NaCl-type BaO, +0.8% [001] uniaxial strain
functional: SevenNet-0 (machine-learned potential)
volume: 22.1 Å³/atom

CdSnO3 [P21/m], -2.25% uniaxial strain along [010]
functional: PBEsol
volume: 14.8 Å³/atom

Fr$_{2}$Na$_{3}$I$_{2}$Cl$_{3}$ [#8]
functional: PET-MAD-S 1.6 (machine-learned potential)
volume: 36.8 Å³/atom

HgPb$_{4}$S$_{5}$ (mercury lead sulfide) [#166]
functional: r2SCAN
volume: 25.4 Å³/atom

KScTe2 [R-3m]
functional: TM
volume: 31.7 Å³/atom

Sc$_{2}$AuIn intermetallic [#123]
functional: LDA
volume: 19.5 Å³/atom

Pt$_{2}$Zn$_{2}$Ge (platinum zinc germanide) [#164]
functional: SevenNet-0 (machine-learned potential)
volume: 17.0 Å³/atom

NaRhSe2 [P-3m1]
functional: MS2
volume: 20.4 Å³/atom

C49 TiSi$_{2}$ [#63]
functional: HSE06
volume: 14.0 Å³/atom
experiment: TiSi2 (Fddd): volume = 14.14 Å³/atom (diffraction)

B$_{3}$P$_{2}$Sb [#44], +1.2% [100] uniaxial strain
functional: PBEsol
volume: 13.5 Å³/atom

ordered CdS$_{0.25}$Se$_{0.75}$ [#160]
functional: r2SCAN+D3(BJ)
volume: 27.5 Å³/atom

Mo$_{2}$VC (molybdenum vanadium carbide) [#194]
functional: PBEsol
volume: 12.8 Å³/atom

SrGe$_{2}$Se$_{3}$ [#164]
functional: PBEsol
volume: 24.4 Å³/atom

Nb6CN2 [P-31m]
functional: LDA
volume: 13.2 Å³/atom

ScLa$_{2}$Ga$_{3}$ intermetallic [#123]
functional: vdW-DF3-opt1
volume: 23.1 Å³/atom

LiNbO$_{3}$ (lithium niobium oxide) [#2]
functional: PBEsol
volume: 12.2 Å³/atom
experiment: LiNbO3 (R3c): volume = 10.62 Å³/atom (293 K, diffraction)

ordered Mg$_{0.5}$Cd$_{0.25}$Hg$_{0.25}$Te [#6]
functional: HSE06
volume: 35.1 Å³/atom

ordered In$_{2}$Sb$_{0.5}$P$_{0.5}$Bi [#82], (001) in-plane biaxial strain of +3%
functional: r2SCAN
volume: 34.9 Å³/atom

AuAgCu [I4mm]
functional: HISS+SOC
volume: 15.7 Å³/atom

half-Heusler TiPtGe [#216]
functional: rev-vdW-DF2
volume: 17.9 Å³/atom

GeSb2Se4 [R-3m], -1.5% uniaxial strain along [0001]
functional: r2SCAN+rVV10
volume: 25.4 Å³/atom

Cs$_{2}$TeCl$_{4}$I$_{2}$ [#139]
functional: r2SCAN+rVV10
volume: 35.8 Å³/atom

Al5N2P2Sb [R3m], +0.75% uniaxial strain along [11-20]
functional: HSE06
volume: 17.3 Å³/atom

MgZn$_{2}$SSe$_{2}$ [#119], (100) in-plane biaxial strain of +3%
functional: BEEF-vdW
volume: 24.7 Å³/atom